DFT results

[mBJ] cadmium telluride, +1% biaxial strain in the (001) plane: hole eff. mass (directional harmonic avg.) = 0.298 m_0 [expt.: unstrained CdTe (F-43m): hole mass 0.72 mₑ (of the heavy hole)]
[LDA] Al₃PAs₂ (#156), -1% biaxial strain in the (10-10) plane: hole eff. mass (directional harmonic avg.) = 0.282 m_0
[r2SCAN+D3(BJ)] GaAl₂P₃ (#119), +0.8% uniaxial strain along [001]: hole eff. mass (directional harmonic avg.) = 0.318 m_0, E(ε) − E(0) = 0.375 meV/atom, uniaxial stress σ (positive in tension) = 0.769 GPa
[PBE+D3(BJ)] aluminum nitride, at 6 GPa: hole eff. mass (directional harmonic avg.) = 0.681 m_0
[PBE+D3(BJ)] antifluorite potassium selenide, on the lattice of K2S (remark: doubtful): hole eff. mass (directional harmonic avg.) = 2.564 m_0
[rev-vdW-DF2] cuprite dicopper oxide, -1.5% biaxial strain in the (001) plane, other dimensions held: hole eff. mass (directional harmonic avg.) = 0.370 m_0, E(ε) − E(0) = 4.621 meV/atom, ⟨σ_∥⟩ (tension positive) = -3.833 GPa [expt.: unstrained Cu2O (cuprite, Pn-3m): hole mass 0.58 m_e]
[mBJ] sodium azide (#166): hole eff. mass (directional harmonic avg.) = 2.908 m_0
[PBEsol] B₂AsSb (#160), at 8 GPa: hole eff. mass (directional harmonic avg.) = 0.229 m_0
[PBEsol] rhombohedral LaAlO3 (R-3c) (remark: doubtful): hole eff. mass (directional harmonic avg.) = 1.612 m_0
[LDA] In₂AlPAs₂ (#119): hole eff. mass (directional harmonic avg.) = 0.084 m_0
[LDA] zinc silicon nitride (#166), -1.6% biaxial strain in the (0001) plane: hole eff. mass (directional harmonic avg.) = 0.655 m_0
[r2SCAN] lead metaniobate (#162): hole eff. mass (directional harmonic avg.) = 0.648 m_0